First-principles data

We ran GGA-PBEsol on VCr3Ru4 (space group Im-3m) and found that its N(E) within ~0.4 eV of EF is 1.320 states/eV per atom, its spin polarization near EF is 54.32 %, its Voigt–Reuss–Hill shear modulus is 79.72 GPa, its Young's modulus E in the Hill approximation is 217.1 GPa, its largest normal-mode wavenumber at the simulation cell's Brillouin-zone center is 263.2 1/cm and its largest single-site spin moment (m_max) is 1.853 Bohr magnetons.

When WP₄ (space group C2/c) is calculated with GGA-PBEsol, the N(E) within ~0.2 eV of EF is 0.111 states/eV per atom, the Voigt–Reuss–Hill shear modulus is 101.1 GPa, the Young's modulus E in the Hill approximation is 248.8 GPa, the Poisson's ratio (Voigt–Reuss–Hill average) is 0.230, the isotropic aggregate VP is 6.718 km s⁻¹ and the polycrystalline shear wave velocity is 3.977 km s⁻¹.

When Cs2Ag2SeTe (space group P4mm) is calculated with SevenNet-0 (machine-learned potential), the elastic modulus C44 is 9.62 GPa, the Poisson's ratio (Voigt–Reuss–Hill average) is 0.308, the isotropic aggregate VP is 2.500 km s⁻¹, the polycrystalline shear wave velocity is 1.317 km s⁻¹ and the Debye characteristic temperature from elastic data is 134.4 K.

When Lu₂HfO₅ (space group C2/c) is calculated with HSE06, the crystal density is 9.252 g/cc, the mean NN distance is 2.096 Å, the a is 11.46 Å, the b is 5.453 Å, the unit-cell parameter c is 7.574 Å and the lattice parameter β (conventional cell) is 112.7 degrees.

When rutile MoO2 (space group P42/mnm) is calculated with GGA-PBEsol, the volume per atom is 11 A^3/atom. In the lab, MoO2 (P42/mnm) shows a volume of 11.02 Å³/atom (diffraction).

We ran LAK on CaAg₅Ga (space group I4̄m2) and found that its volume per atom is 21 A^3/atom.

We ran MACE-MPA-0 (machine-learned potential) on V₄NiGaC₂ (space group P6̄m2) and found that its formation energy per atom is -0.4 eV per atom.

We ran HSE06 on Ga₃Al₂N₄Sb (space group R3m) and found that its calculated VBM–CBM gap is 0.0 eV.

We ran AM05 on AgAuSn (space group R3̄m) and found that its calculated VBM–CBM gap is 0.0 eV.

When MgZn₂S₃ (space group P3m1) is calculated with HSE06 (remark: without LO-TO splitting), the highest phonon wavenumber at q = 0 (without LO–TO splitting) is 402 1/cm.

We ran r2SCAN+D3(BJ) on Bi₃AsS₂Se₄ (space group Cm) and found that its volume per atom is 27 A^3/atom.

We ran GGA-PBEsol on ScZrRuAu (space group P4mm) (in the unit cell of ScZrRuRh) (remark: doubtful) and found that its mean Fermi speed is 4.221 10⁵ m/s.

When VMo (space group Fd-3m) is calculated with HSE06, the formation energy per atom is -0.1 eV per atom.

When Sc4CS3 (space group Cmmm) is calculated with r²SCAN, the formation energy per atom is -1.9 eV per atom.

When MnVCo₆Si₄ (space group C2/m) is calculated with GGA-PBEsol, the isotropic aggregate VP is 6.829 km s⁻¹, the polycrystalline shear wave velocity is 3.409 km s⁻¹ and the Debye characteristic temperature from elastic data is 515.5 K.

We ran r2SCANh on Ag₂HgGeS₂Te₂ (space group C2) (-4.5% strain along the [010] axis, no transverse cell relaxation) and found that its calculated minimum direct band gap is 0.958 eV.

When Cs₂RbMg₃H₉ (space group R3̄m) (uniaxial [112̄0] strain of -2%) is calculated with r²SCAN, the calculated minimum direct band gap is 4.044 eV.

When MnFe₂Al₃ (space group Cmmm) (in the unit cell of MnFe₂Ga₃) is calculated with GGA-PBEsol, the magnetic moment per atom is 0.0 μB per atom.

We ran GGA-PBEsol on Mo₃B₄ (space group Immm) and found that its N(E) within ~0.2 eV of EF is 0.425 states/eV per atom, its Voigt–Reuss–Hill shear modulus is 192.9 GPa, its Young's modulus E in the Hill approximation is 483.4 GPa, its Poisson's ratio (Voigt–Reuss–Hill average) is 0.253, its isotropic aggregate VP is 8.394 km s⁻¹ and its polycrystalline shear wave velocity is 4.827 km s⁻¹.

We ran r²SCAN on Ta3NbV2C6 (space group P4mm) and found that its volume per atom is 11 A^3/atom.

When Zr3CdC (space group Pm-3m) is calculated with r2SCAN-L, the calculated VBM–CBM gap is 0.0 eV.

We ran rVV10 on LiScNiGe (space group F4̄3m) and found that its lowest q = 0 optical phonon frequency ν_opt (minus sign if imaginary) is 169.9 1/cm.

We ran r²SCAN on FrLiMgTeSe (space group C222₁) and found that its electron band mass is 0.22 m₀.

When Ti5Al2 (space group C2/m) (at 12 GPa) is calculated with HSE06 (remark: without LO-TO splitting), the highest phonon wavenumber at q = 0 (without LO–TO splitting) is 370 1/cm.